| compound | space group | case | method | theoretical band gap [eV] | expt. |
|---|---|---|---|---|---|
| ZrCo2Sb | P6_3/mmc | - | r2SCAN+rVV10 | 0.00 | - |
| Fe2Rh8Zn2SnPb3 | I4/mmm | -1.6% [001] uniaxial strain | HSE12s | 0.00 | - |
| Ti4NbMo3Fe4 | P2/m | at 8 GPa | DFT-r2SCAN | 0.00 | - |
| La4Ti3O12 | R-3 | biaxially strained by +1.6% in the (0001) plane | PBE0 | 5.10 | unstrained La4Ti3O12 (R-3): band gap = 3.95 eV (powder, diffuse reflectance onset) |
| C4H20Cl6Ir2O6 | P-1 | +3% [100] uniaxial strain | HSE06+D3 | 3.76 | - |
| Hf2TlC | P63/mmc | +3% uniaxial strain along [0001], other dimensions held | DFT-HSE06 | 0.00 | - |
| ordered Hf0.75Zr0.25S2 | P2/m | - | vdW-DF2 | 1.09 | - |
| ordered MgSe0.5S0.5 | P-4m2 | -3% [100] uniaxial strain | DD-r2SCANH | 4.60 | - |
| Mo5Fe | C2/m | - | DFT-PBEsol | 0.00 | - |
| W2Ta3Ni | P4/mmm | - | WC | 0.00 | - |
| BeCu2GeS4 | I-4 | - | ωB97X | 7.10 | - |
| MnP-type WP | - | -0.75% [010] uniaxial strain | MS0 | 0.00 | unstrained WP (Pnma): band gap = 0 eV (a metal, no gap) |
| HfGeW2Si2 | Amm2 | - | TM | 0.00 | - |
| rutile TaO2 | - | biaxially strained by -3.6% in the (110) plane | DFT (LDA) | 0.00 | TaO2 (P42/mnm): band gap = 0.3 eV (film, spectroscopic ellipsometry) |
| Cd6HfO8 | Fm-3m | at 2 GPa | GW (G₀W₀@r2SCAN) | 1.31 | - |
| wurtz-stannite AgCd2GaS4 | - | - | DFT-HSE06 | 2.23 | optical gap = 2.15 eV (orthorhombic, 300 K) |
| NaAgTa2N4 | C2 | C2 configuration | evGW0@r2SCAN | 2.64 | - |
| bcc V | - | ε_biax = +2% in the (111) plane, all other strains zero | DFT (LDA) | 0.00 | unstrained V (Im-3m): band gap = 0 eV (a metal, no gap) |
| ordered In0.5Ga0.5Te | I222 | - | DFT-HSE06 | 0.48 | - |
| AuCu4NiSn2 | Amm2 | - | EV93 | 0.00 | - |
| Ni4CuAgIn6 | P2/m | +1.6% [100] uniaxial strain | vdW-DF2 | 0.00 | - |
| FeNiCu2 | P4mm | - | DFT-HSE06 | 0.00 | - |
| ZrAgZn6 | P4/mmm | - | DFT-HSE06 | 0.00 | - |
| Mo2FeB2 | P4/mbm | biaxially strained by +0.8% in the (110) plane | DFT-r2SCAN | 0.00 | - |
| LaCoGaSi | Cmcm | - | DFT-HSE06 | 0.00 | - |
| C24H18N6 | P-1 | biaxially strained by +2.4% in the (010) plane | HSE06+D3 | 0.57 | - |
| ZnWO4 | I41/a | - | DFT-HSE06 | 3.40 | - |
| ordered In0.6Ga0.4As | C2 | biaxially strained by +1.2% in the (100) plane | r2SCANh | 0.66 | - |
| ordered GeSe0.5Te0.5 | Pmn2_1 | biaxially strained by +2.4% in the (010) plane | B1WC | 1.27 | - |
| YAuTe2 | P-3m1 | - | DFT-PBEsol | 0.00 | - |
| ordered Cd0.6Zn0.4Se0.6Te0.4 | R3m | P = 1 GPa | mBEEF | 0.00 | - |
| Ge2H8N2 | P2_1/c | - | HSE06+D3 | 4.17 | - |